DFT results

Compound, Symmetry, Case, experimental value, Functional, Result
Bi₂Ni (001) surface, "C2/m, monoclinic", 5.5 Å thick film, -, LDA, calculated energy band gap 0.00 eV
ScInN2, P2/m, -, -, PET-MAD-S 1.6 (machine-learned potential), G_Hill 117.2 GPa; E_VRH 292.4 GPa; ν_H 0.248; longitudinal wave velocity of the polycrystalline aggregate 7.311 km s⁻¹; v_t (polycrystal) 4.235 km s⁻¹; θ_D^el 612.4 K
CoPtSi₄ (112̄0) surface, "R3̄m, rhombohedral", 3.9 Å thick film, -, PBE, density of states N(E) averaged over approximately E_F ± 0.2 eV 0.429 states/eV per atom
MgP₄Rh₆, "P6̄m2, hexagonal", "O_P defect (9-fold site), site fraction 1/12", -, PBEsol, density of states N(E) averaged over approximately E_F ± 0.4 eV 0.403 states/eV per atom
BiO₃Ru, "R3c, rhombohedral", "Ge_Bi defect, site fraction 1/6", -, PBE, substitutional energy 0.32 eV
AlGaInP₃, "P3m1, trigonal", "neutral Ga_Al defect, 24-atom simulation cell", -, PBEsol, calculated widest gap in the density of states around E_F 0.918 eV; calculated ε(lowest unoccupied) − ε(highest occupied) 0.918 eV
AsGaIn₂Li₄, "C2/m, monoclinic", -, -, PBEsol, density of states N(E) averaged over approximately E_F ± 0.4 eV 0.289 states/eV per atom
boron nitride (BN), "P6̄m2, hexagonal", -, BN (F-43m): volume = 5.91 Å³/atom (diffraction), LDA, mean atomic volume 8.6 Å³/atom